First-principles data

Compound & Space group & Method & Remark & ΔH$_{f}$ [eV atom⁻¹] & experiment \\
\hline
lithium gallium oxide (LiGaO$_{2}$) & I-42d, #122 & DFT (PBEsol) & - & -2.06 & - \\
Sc2As & P-62m & HSE06 hybrid DFT & - & -1.08 & - \\
Ga$_{3}$Cu$_{2}$La & P6/mmm, #191 & DFT (PBEsol) & - & -0.46 & - \\
AgPt$_{2}$Mo & P4/mmm, #123 & MS-B86bl & doubtful: it includes the strain energy of another functional's geometry & -0.25 & - \\
Zn$_{2}$Y & P-62m, #189 & r2SCAN meta-GGA & - & -0.41 & Zn2Y (Imma): formation enthalpy = -143.8 kJ/mol, or -0.4968 eV/atom (powder, 298 K, zinc vapour pressure by dew point) \\
RhTi$_{3}$ & Pm-3n, #223 & r²SCAN+D3(BJ)-ATM & - & -0.44 & - \\
Zn$_{4}$Si & Im-3m, #229 & r2SCAN meta-GGA & - & 0.32 & - \\
Ge4Sn & C2/m & DFT (PBEsol) & - & 0.03 & - \\
SnAl$_{2}$ZnP$_{4}$ & I-42m, #121 & DFT-LDA & doubtful: it includes the strain energy of another functional's geometry & -0.40 & - \\
AlIn$_{6}$P$_{4}$As$_{3}$ & R3m, #160 & PET-OMat-S (machine-learned potential) & - & -0.26 & - \\
AlFeGe & P4/nmm, #129 & LAK & doubtful: it includes the strain energy of another functional's geometry & 0.15 & - \\
Al$_{3}$Pd$_{5}$ & Cmmm, #65 & HSE06 hybrid DFT & doubtful: it includes the strain energy of another functional's geometry & -0.97 & - \\
CdWN2 & P63mc & DFT (PBEsol) & - & -0.23 & - \\
Zr$_{2}$Ta & I4/mmm, #139 & DFT (PBEsol) & - & 0.16 & - \\
nickel digermanide (NiGe$_{2}$) & Pnnm, #58 & r2SCAN meta-GGA & - & -0.07 & - \\
LaPd2Pt2Ag & Imm2 & SevenNet-0 (machine-learned potential) & - & -0.65 & - \\